Simulation summary

cubic Ca2AgSi (Fm-3m) | PBEsol | lowest zone-centre optic mode frequency (negative when imaginary) 79.93 cm-1
CdSiSb2 (I-42d) | HSE06 (remark: doubtful: it includes the strain energy of another functional's geometry) | enthalpy of formation 0.01 eV atom⁻¹
orthorhombic InGaO3 (Cmc2_1), +1.5% uniaxial strain parallel to [100] | r²SCAN+D3(BJ) (remark: without LO-TO splitting) | highest Γ-point phonon frequency 717 cm-1
orthorhombic La3As2Te (Immm) | vdW-DF3-opt1 | enthalpy of formation -1.63 eV atom⁻¹
Y2ScGaN4 (R3m) | r²SCAN | enthalpy of formation -1.52 eV atom⁻¹
orthorhombic CsRbCaBrI3 (Imm2) | r²SCAN | enthalpy of formation -2.03 eV atom⁻¹
V4GaSnC2 (P-6m2) | PET-OMat-S (machine-learned potential) | lowest zone-centre optic mode frequency (negative when imaginary) 85.12 cm-1
orthorhombic tantalum(V) nitride | r²SCAN | V/N 12.8 A^3/atom; vs measured: volume 12.82 Å³/atom (diffraction)
tetragonal Rb2NbSeBrCl4 (I4mm) | r²SCAN | density ρ 3.435 g/cm³ | ⟨dNN⟩ 2.702 Å | a 7.199 Å | c-axis length 10.53 Å | average Cl nearest-neighbor distance 2.410 Å | average Br nearest-neighbor distance 2.825 Å
Ba2SrCu6Ga3 (C2/m) | HISS | V/N 22.5 A^3/atom
Na4GaBr5 (I4/m) | r²SCAN0 | calculated bandgap 4.68 eV
trigonal NbWSi2C4 (P3m1) | SG4 | V/N 11.7 A^3/atom